First-principles data

[hybrid DFT (HSE06)] YLuAsSb in R3m: calculated band gap = 0.0 eV
[SevenNet-l3i5 (machine-learned potential)] Al6Co5Pt in Cmmm (remark: without LO-TO splitting): highest zone-center phonon = 381 cm⁻¹
[DFT (PBEsol)] Ce3Te4 in I-43d: magnetic moment = 0.6 μB per atom
[DFT (PBEsol)] Ni2PtRu3 in Cmmm: volume = 13 Å³ per atom
[AM05] UNiSn2 in P4/nmm (remark: not the ground state): density of states within about 0.2 eV of the Fermi level = 1.899 states/eV per atom, spin polarisation near the Fermi level = 46.48 %, largest spin moment on one atom = 1.364 μB
[DFT (r2SCAN)] CoTiGe in P-62m, ε = +1.6% along [0001], all other strain components zero: density of states within about 0.2 eV of the Fermi level = 0.626 states/eV per atom, spin polarisation near the Fermi level = 15.53 %, largest spin moment on one atom = 0.590 μB
[evGW0@r2SCAN] CsPbBr3 in R-3c: calculated smallest direct gap = 3.461 eV
[r2SCAN+rVV10] Ru2SiGe in P-3m1: density of states within about 0.4 eV of the Fermi level = 0.208 states/eV per atom
[HSE06+D3(BJ)] C7H6ClNO4S in P-1, ε = -1.5% along [001], all other strain components zero: calculated smallest direct gap = 3.659 eV
[DFT (LDA)] AuS2Br in C2221: electron effective mass = 0.34 electron masses
[hybrid DFT (HSE06)] barium zinc oxide in P3121, (10-10) plane strained biaxially by -2.4%, remaining dimensions unchanged: calculated band gap = 4.2 eV
[DFT (r2SCAN)] aluminum orthotantalate in Cmcm: volume = 12 Å³ per atom; vs measured: AlTaO4 (C2/m): volume 11.73 Å³/atom (diffraction)
[DFT (r2SCAN)] YbKBr3 in Pm-3m, (111) biaxial strain, ε = +1.5% (remark: doubtful): hole mass (harmonic mean over directions) = 1.380 m_e
[MS1] SnBr2I2 in C2/c, pressurized to 1.5 GPa: calculated smallest direct gap = 2.277 eV
[DFT (PBEsol)] Sc4Sr3O9 in R3, with the lattice vectors of Sr3Lu4O9: electron effective mass = 0.64 electron masses
[vdW-DF3-opt2] Mg5Na in P6/mmm: elastic constant C33 = 58.87 GPa, elastic constant C44 = 16.70 GPa, Poisson's ratio (Hill average) = 0.234, longitudinal speed of sound in a polycrystal = 5.621 km/s, transverse speed of sound in a polycrystal = 3.313 km/s, elastic Debye temperature = 365.4 K
[PET-MAD-S 1.6+D3(BJ) (machine-learned potential)] Ag2KCs3Sb2 in Pm: lowest optical phonon at the zone centre (negative if imaginary) = 36.46 cm⁻¹
[LAK] PbHg2ZnTe4 in R3m: hole mass (harmonic mean over directions) = 0.201 m_e
[PBEsol+DMFT] KMn3O6 in C2/m: largest lasting moment of a d shell in the paramagnet = 2.949 μB, largest instantaneous moment of a d shell = 3.150 μB
[RPA@r2SCAN] Al2MnGe in P63/mmc (remark: doubtful: it includes the strain energy of another functional's geometry): formation energy = -0.2 eV per atom
[DFT (r2SCAN)] Ti2ZrMoO8 in P422, pressurized to 1.5 GPa: largest spin moment on one atom = 1.657 μB
[DFT (PBEsol)] Al5In2Sb6As in R3m, (0001) biaxial strain, ε = -1.5%: energy relative to the unstrained cell = 4.652 meV/atom, mean in-plane stress, positive in tension = -1.688 GPa
[DFT (r2SCAN)] Pt3ZrSr2Sb4 in P-4m2, (001) biaxial strain, ε = -2.4%: strain normal to the (001) plane = 2.860 %
[DFT (PBEsol)] B3AlN3As in Pmm2: volume = 10 Å³ per atom